First-principles data

Compound; Space group; System; measured; Method; Work function [eV]
epsilon-Fe3C(10-11) slab; -; -; -; DFT (r2SCAN); 3.92
Ta4NiAl(211) slab; P4/mcc; ISPIN = 1; -; DFT (r2SCAN); 4.43
La2CuSb4(110) slab; P-4m2; -; -; r2SCAN+rVV10; 4.16
HfGe(110) slab; Pnma; -; -; DFT (r2SCAN); 3.74
CuScAs2O7(001) slab; C2; -; -; DFT (r2SCAN); 6.95
NbRhSb(101) slab; Pnma; -; -; DFT (r2SCAN); 4.15
BaLa2O2(01-12) slab; P-3m1; -; -; DFT (r2SCAN); 2.45
Y2Ti2Co15(10-11) slab; R-3m; -; -; DFT (r2SCAN); 3.74
PdTe5; P2/m; (110) surface; -; r2SCAN+rVV10; 4.81
LaGeBi; Cmcm; (130) surface; -; r2SCAN+rVV10; 3.61
Hf3Zr(21-30) slab; P63/mmc; -; -; DFT (r2SCAN); 3.37
Gd5Te7(101) slab; C2/m; -; -; DFT (r2SCAN); 4.13
BaCu; Cmcm; (010) surface; BaCu (P63/mmc): work function 2.5 eV; r2SCAN+rVV10; 2.53
Y2GeP(111) slab; C2/m; -; -; DFT (r2SCAN); 2.67
SrRh2P2; I4/mmm; (103) surface; -; DFT (r2SCAN); 3.93
Th3Mn; Cmcm; (021) surface; -; DFT (r2SCAN); 2.90
Ho2Al2Ge3(10-1) slab; C2/m; -; -; DFT (r2SCAN); 3.78
B2 IrAl(210) slab; -; -; -; DFT (r2SCAN); 4.59
Hf2Co; I4/mcm; (310) surface; -; DFT (r2SCAN); 3.80
hcp Hf(21-30) slab; P63/mmc; -; Hf (P63/mmc): work function 3.9 eV (commercially pure, 0.2-3% Zr); DFT (r2SCAN); 3.39
ErNiAl4; Cmcm; (100) surface, no spin; -; DFT (r2SCAN); 4.26
Sc6Zr2O; C2/m; (20-1) surface; -; DFT (r2SCAN); 3.66
CaCoSi2(001) slab; P21/m; ISPIN = 1; -; DFT (r2SCAN); 3.27
Hf2ZrO(100) slab; Cmmm; -; -; DFT (r2SCAN); 3.83
NiGa5(001) slab; I4/mcm; ISPIN = 1; -; DFT-PBEsol; 4.63
YRh2Si; P63/mmc; (11-24) surface; -; DFT (r2SCAN); 3.94
CaCu5-type YCu5; P6/mmm; (11-20) surface; -; DFT (r2SCAN); 3.98
Sr3CrS5(21-30) slab; P63/mcm; -; -; DFT (r2SCAN); 2.94
Tb3Ga8(110) slab; C2/m; -; -; DFT (r2SCAN); 3.99
ScGe2; Cmcm; (101) surface; -; DFT (LDA); 4.16
Mg3HfIr4(211) slab; Im-3m; -; -; DFT (r2SCAN); 4.15
Sc4CoPt(332) slab; I422; -; -; DFT (r2SCAN); 3.44